{"compound": "H3GaNF3", "space_group": "C2", "method": "hybrid DFT (HSE06)", "theoretical maximum gap around the Fermi energy [eV]": 7.563, "theoretical energy separation between the highest filled and lowest empty states [eV]": 7.563}
{"compound": "KBe2BO3F2", "space_group": "R32", "system": "Ba_K, 1-in-4 replacement", "method": "rSCAN", "theoretical maximum gap around the Fermi energy [eV]": 6.476, "theoretical energy separation between the highest filled and lowest empty states [eV]": 0.000, "observed": "undoped KBe2BO3F2 (R32): optical gap = 9.7 eV (7 K, lowest)"}
{"compound": "Cu3TeS3F", "space_group": "R3m", "method": "hybrid DFT (HSE06)", "theoretical maximum gap around the Fermi energy [eV]": 1.650, "theoretical energy separation between the highest filled and lowest empty states [eV]": 1.650}
{"compound": "ordered Ge0.125Si0.875", "space_group": "R3m", "method": "WC", "theoretical maximum gap around the Fermi energy [eV]": 0.434, "theoretical energy separation between the highest filled and lowest empty states [eV]": 0.434}
{"compound": "BeHg2Te3", "space_group": "P1", "system": "Ag_Hg (site 2 of 4), 1-in-8 replacement", "method": "hybrid DFT (HSE06)", "theoretical maximum gap around the Fermi energy [eV]": 0.784, "theoretical energy separation between the highest filled and lowest empty states [eV]": 0.000}
{"compound": "Mg2Cd3Zn3S8", "space_group": "Pm", "system": "neutral F_i, 32-atom simulation cell", "method": "hybrid DFT (HSE06)", "theoretical maximum gap around the Fermi energy [eV]": 2.881, "theoretical energy separation between the highest filled and lowest empty states [eV]": 0.000}
{"compound": "MgSnF6", "space_group": "R-3", "system": "Bi_Sn, 1-in-4 replacement", "method": "hybrid DFT (HSE06)", "theoretical maximum gap around the Fermi energy [eV]": 3.597, "theoretical energy separation between the highest filled and lowest empty states [eV]": 1.492, "total spin magnetic moment of the cell [μ_B]": 1}
{"compound": "MgCd2HgSe4", "space_group": "I-42m", "system": "Ga_Mg, with 12.5% gallium", "method": "DFT (r2SCAN)", "theoretical maximum gap around the Fermi energy [eV]": 0.994, "theoretical energy separation between the highest filled and lowest empty states [eV]": 0.000}